DFT results

With DFT (PBEsol), we obtain for a neutral vacancy on the Al sublattice (VAl) in CuInAl4O8 in No. 216 (periodic cell with 28 atoms) a computed widest gap in the density of states around E_F of 1.830 eV and a computed electronic gap between occupied and empty levels of 0.000 eV.
With hybrid DFT (HSE06), we obtain for substitutional Ge on the As site (GeAs) in B4PAsSb2 in No. 160 (sublattice concentration 1/4) a computed widest gap in the density of states around E_F of 0.909 eV and a computed electronic gap between occupied and empty levels of 0.000 eV.
Calculations on CsH4AlO2F4 in C2/c with r²SCAN+D3(BJ)-ATM yield a computed widest gap in the density of states around E_F of 7.382 eV and a computed electronic gap between occupied and empty levels of 7.382 eV.
Calculations on substitutional N on the O site (NO) (site 1 of 4) in Cu2As2O7 in No. 15 (sublattice concentration 1/28) with hybrid DFT (HSE06) (remark: not the ground state; doubtful) yield a computed widest gap in the density of states around E_F of 2.231 eV.
Experiment gives undoped ZnMoO4 (wolframite, P2/c) a band gap of 3.22 eV. Calculations on substitutional In on the Zn site (InZn) in monoclinic ZnMoO4 (sublattice concentration 1/4) with hybrid DFT (HSE06) yield a computed widest gap in the density of states around E_F of 3.325 eV and a computed electronic gap between occupied and empty levels of 0.000 eV.
With HSE06+D3(BJ), we obtain for substitutional Al on the In site (AlIn) (site 2 of 5) in In5GaSe6 in No. 156 (sublattice concentration 1/20) a computed widest gap in the density of states around E_F of 1.154 eV and a computed electronic gap between occupied and empty levels of 1.154 eV.
Calculations on AgBi3O4Br2 in No. 38 with hybrid DFT (HSE06) yield a computed widest gap in the density of states around E_F of 3.042 eV and a computed electronic gap between occupied and empty levels of 3.042 eV.
In the lab, undoped ZrSiO4 (body-centred tetragonal, I41/amd) shows a band gap of 6.5 eV (approximate experimental value). With HISS, we obtain for substitutional Be on the Si site (BeSi) in zircon (ZrSiO4) (x_Be = 25%) a computed widest gap in the density of states around E_F of 4.717 eV, a computed electronic gap between occupied and empty levels of 0.544 eV, a total spin moment per cell of 2 μB and a largest atomic spin magnetic moment of 0.405 μB.
With PBE0, we obtain for Sb2Se2Te in No. 160 a computed widest gap in the density of states around E_F of 1.105 eV and a computed electronic gap between occupied and empty levels of 1.105 eV.
With r²SCAN-L, we obtain for substitutional Sn on the Al site (SnAl) in YAlGeO5 in No. 55 (sublattice concentration 1/4) a computed widest gap in the density of states around E_F of 3.576 eV and a computed electronic gap between occupied and empty levels of 0.000 eV.
With hybrid DFT (HSE06), we obtain for substitutional C on the P site (CP) in CaPS3 in No. 14 (sublattice concentration 1/8) a computed widest gap in the density of states around E_F of 2.604 eV, a computed electronic gap between occupied and empty levels of 1.658 eV, a total spin moment per cell of 1 μB and a largest atomic spin magnetic moment of 0.232 μB.
Calculations on substitutional Sb on the Te site (SbTe) (site 1 of 4) in ordered GeS0.25Te0.75 in No. 8 (sublattice concentration 1/12) with WC yield a computed widest gap in the density of states around E_F of 0.253 eV and a computed electronic gap between occupied and empty levels of 0.000 eV.
With SCAN0, we obtain for a neutral S interstitial (S(i)) in BeY3CrS7 in No. 173 (periodic cell with 24 atoms) (remark: not the ground state) a computed widest gap in the density of states around E_F of 2.435 eV, a computed electronic gap between occupied and empty levels of 2.435 eV, a total spin moment per cell of 6 μB and a largest atomic spin magnetic moment of 3.033 μB.
When undoped CuPS3 (P42/mnm) is measured, the band gap is 2.2 eV (298 K, UV-vis diffuse reflectance). Calculations on Te substituting for S (2-fold site) in CuPS3 in P42/mnm (1 in 24) with HSEsol yield a computed widest gap in the density of states around E_F of 1.739 eV and a computed electronic gap between occupied and empty levels of 1.739 eV.
Experiment gives undoped Cu2CdSiS4 (orthorhombic, Pmn21) a band gap of 2.45 eV. With r²SCAN+rVV10, we obtain for substitutional Fe on the Si site (FeSi) in wurtz-stannite Cu2CdSiS4 (sublattice concentration 1/4) a computed widest gap in the density of states around E_F of 0.599 eV and a computed electronic gap between occupied and empty levels of 0.000 eV.
With hybrid DFT (HSE06), we obtain for Sc6ZnGeN8 in No. 111 a computed widest gap in the density of states around E_F of 2.936 eV and a computed electronic gap between occupied and empty levels of 2.936 eV.
Calculations on substitutional Cd on the In site (CdIn) (site 1 of 3) in YSc2In3N6 in No. 25 (sublattice concentration 1/6) with DFT (r2SCAN) yield a computed widest gap in the density of states around E_F of 1.532 eV and a computed electronic gap between occupied and empty levels of 0.000 eV.
In the lab, undoped Cu2CdSnS4 (I-42m) shows a band gap of 1.45 eV. Calculations on substitutional Co on the Cu site (CoCu) in černýite (Cu2CdSnS4) (sublattice concentration 1/8) with r²SCAN+rVV10 (remark: doubtful: the run may have ended in a false, metastable or unconverged electronic or spin state) yield a computed widest gap in the density of states around E_F of 0.262 eV and a computed electronic gap between occupied and empty levels of 0.000 eV.
With hybrid DFT (HSE06), we obtain for In3AsS3 in No. 1 a computed widest gap in the density of states around E_F of 1.177 eV and a computed electronic gap between occupied and empty levels of 1.177 eV.
Calculations on ordered Mg0.5Cd0.5Te in No. 25 with PBE0 yield a computed widest gap in the density of states around E_F of 2.883 eV and a computed electronic gap between occupied and empty levels of 2.883 eV.
As measured, NiTiO3 (R-3) has an ordered moment of 2.2 μB (trigonal, for Ni, 4.2 K). With MN15, we obtain for ilmenite NiTiO3 in R-3 (remark: not the ground state) a computed widest gap in the density of states around E_F of 5.526 eV, a computed electronic gap between occupied and empty levels of 5.526 eV and a largest atomic spin magnetic moment of 1.672 μB.
Calculations on Cd2SnSi2O8 in No. 12 with DFT (r2SCAN) yield a computed widest gap in the density of states around E_F of 1.697 eV and a computed electronic gap between occupied and empty levels of 1.697 eV.
As measured, undoped Tl3NbS4 (I-43m) has a band gap of 2.58 eV. With DFT (PBEsol), we obtain for substitutional Hg on the Tl site (HgTl) in Tl3NbS4 in No. 217 (x_Hg = 16.7%) a computed widest gap in the density of states around E_F of 0.927 eV and a computed electronic gap between occupied and empty levels of 0.000 eV.
With evGW@r²SCAN, we obtain for ordered Cd0.75Zn0.25S0.25Se0.75 in No. 6 a computed widest gap in the density of states around E_F of 1.579 eV and a computed electronic gap between occupied and empty levels of 1.579 eV.